Calculated properties

r²SCAN gives TaCoNiGa (F-43m) (remark: doubtful: a missing or small moment may come from starting with too little spin, or none) a bulk modulus K of 222 GPa. GGA-PBEsol predicts that Ti3Sn (Pm-3m) ((110) in-plane biaxial strain of +2.4%) has an average DOS within approximately ±0.2 eV of the Fermi level of 1.502 states/eV per atom, an avg. Fermi velocity vF of 1.822 10⁵ m/s, an energy relative to the unstrained structure of 14.80 meV per atom and a mean in-plane stress σ∥ (positive = tensile) of 5.433 GPa. r²SCAN gives Rh8Ge (I4/mmm) ((110) in-plane biaxial strain of +1.5%) a strain component in the direction normal to (110) of -2.029 %. r²SCAN gives Ca2Au4Zn3Ga (P-4m2) (-1.5% strain applied along the [110] axis) a cell volume per atom of 19.9 Å^3/atom. GGA-PBEsol predicts that KO3I (P21/m) has a static relative permittivity of 7.2. In experiments on KO3I (P21/m), the static permittivity is 16.9 (monoclinic, at 2 MHz). MACE-MPA-0 (machine-learned potential) gives BiGa2AlN4 (Ama2) an enthalpy of formation of -0.34 eV/atom. PET-OMat-S (machine-learned potential) predicts that Nb5Mn4Ni (P4/mmm) has an enthalpy of formation of -0.10 eV/atom. r²SCAN predicts that In7Te (Fm-3m) has a cell volume per atom of 27.8 Å^3/atom. PET-MAD-S 1.6 (machine-learned potential) gives Be2ZnCd2SSe4 (Cc) (P1 site ordering, fraction of unlike pairs = 58%) a Hill shear modulus of 29.62 GPa, a Young's modulus E in the Hill approximation of 76.45 GPa, an ω_max(Γ) of the simulation cell of 510.6 cm⁻¹, an E − E(Cm order, 42% unlike pairs) of -0.853 meV per atom, a Poisson's ratio (Voigt–Reuss–Hill average) of 0.290 and a vL (polycrystal) of 4.484 km s⁻¹. EAM (force field) predicts that Ag7Cu (P4/mmm) has a stiffness matrix element C44 of 49.31 GPa, a Poisson's ratio (Voigt–Reuss–Hill average) of 0.365, a vL (polycrystal) of 3.863 km s⁻¹, a vt (polycrystal) of 1.779 km s⁻¹ and a Debye temperature derived from elastic moduli of 234.7 K. SevenNet-l3i5+D3(BJ) (machine-learned potential) predicts that ScBi3Sb2Te9 (P3m1) has a cell volume per atom of 32.1 Å^3/atom. HISS gives HfTiV2Se2Te6 (P1) a net magnetization of 0.33 μB/atom. r²SCAN+D3(BJ) predicts that ScAl3S4F4 (P3m1) has a bulk modulus K of 30 GPa. HSE06+D3(BJ) gives Zr2TaS5Te (Cm) ((001) in-plane biaxial strain of +0.5%) a computed Eg of 0.00 eV. r²SCAN+D3(BJ) gives C18H16N4O2 (P-1) (pressurized to 4 GPa) a computed direct band gap of 1.658 eV. r²SCAN predicts that BeHg3S4 (P-43m) (at 1 GPa) has a computed Eg of 0.75 eV. GGA-PBEsol predicts that UCoAl (P-62m) (+2.25% biaxial strain in the (0001) plane, other dimensions held) has a mean nearest-neighbour (NN) spacing of 2.626 Å, a distance from aluminum to the closest atom in its first coordination shell of 2.525 Å and a longest Al bond length in the first coordination shell of 3.137 Å. HSE06+D3(BJ) gives C8H8N2O2 (C2/c) (pressurized to 1.5 GPa) (remark: without LO-TO splitting) an ω_max(Γ) of 3267 cm⁻¹. r²SCAN+D3(BJ) predicts that C10H6B2F4N4 (C2/m) (pressurized to 4 GPa) has a cell volume per atom of 8.8 Å^3/atom. When C10H6B2F4N4 (C2/m) at ambient pressure is measured, the volume is 10.73 Å³/atom (150 K, diffraction). r²SCAN gives Zr5NiZn4 (P4/mmm) an enthalpy of formation of -0.31 eV/atom. LDA+SOC gives fluorite-type PtSn2 (Fm-3m) an average DOS within approximately ±0.2 eV of the Fermi level of 0.373 states/eV per atom and an avg. Fermi velocity vF of 8.140 10⁵ m/s. HSE predicts that Pt3Ir2PdNi6 (Pmm2) (remark: doubtful: the cell isn't fully relaxed) has a cell volume per atom of 13.3 Å^3/atom. MACE-MPA-0+D3(BJ) (machine-learned potential) predicts that C4H8I4Sn (P-421c) (+1.5% biaxial strain in the (110) plane, other dimensions held) (remark: doubtful: it relaxed to a cell whose proportions differ from the given one's by over 8%) has an energy relative to the unstrained structure of 0.851 meV per atom and a mean in-plane stress σ∥ (positive = tensile) of 0.465 GPa. r²SCAN predicts that V6TeSe (P-3) has a mass per unit volume of 7.702 g/cm³, a mean nearest-neighbour (NN) spacing of 2.457 Å, an a-axis lattice constant of 6.786 Å and a unit-cell parameter c of 8.308 Å. WC gives Ru3Ni (Pmm2) a computed Eg of 0.00 eV. SCAN0 gives C8H12N4 (P-1) (ε = +2.4% along [001], all other strain components zero) a computed direct band gap of 5.995 eV. r²SCAN predicts that Cu3Au-type CrPt3 ((110) in-plane biaxial strain of +1.5%) has a net magnetization of 0.74 μB/atom. Experimentally, unstrained CrPt3 (Cu3Au type, Pm-3m) has a saturation moment per atom of 0.545 μB (0 K, ordered state). r²SCAN+D3(BJ) gives C10H6Se2 (P-1) (at 0.5 GPa) a conduction-band effective mass of 1.30 m_0. r²SCAN predicts that MoGa2SbO8 (Cmmm) (remark: not the ground state) has a mass per unit volume of 6.274 g/cm³, a mean nearest-neighbour (NN) spacing of 1.957 Å, an a-axis lattice constant of 6.385 Å, a cell parameter along the b axis of 6.516 Å, a unit-cell parameter c of 6.172 Å and an average Ga-site bond length (6 nearest neighbors) of 1.990 Å. GGA-PBEsol predicts that CsCrTe2 (R3m) (pressurized to 0.5 GPa) has an a-axis lattice constant of 4.107 Å, a unit-cell parameter c of 25.20 Å, a mass per unit volume of 5.957 g/cm³, a mean nearest-neighbour (NN) spacing of 2.973 Å, a distance from tellurium to the closest atom in its first coordination shell of 2.741 Å and a longest Te bond length in the first coordination shell of 2.749 Å. GGA-PBEsol predicts that L10 NiFe (P4/mmm) (+1.5% strain applied along the [110] axis) has an a-axis lattice constant of 2.477 Å, a unit-cell parameter c of 3.524 Å, a mass per unit volume of 8.803 g/cm³, a mean nearest-neighbour (NN) spacing of 2.470 Å, a distance from iron to the closest atom in its first coordination shell of 2.470 Å and a longest Fe bond length in the first coordination shell of 2.498 Å. When unstrained NiFe (tetrataenite, P4/mmm) is measured, the density is 8.28 g/cm³. When unstrained NiFe (tetrataenite, tetraauricupride type, P4/mmm) is measured, a = 2.533, c = 3.582 Å (primitive tetragonal cell, Z=1). PBEsol+D3(BJ) predicts that Cs2AgBiBr6 (cesium silver bismuth bromide) (Fm-3m) ((111) in-plane biaxial strain of +3%) has a cell volume per atom of 34.5 Å^3/atom.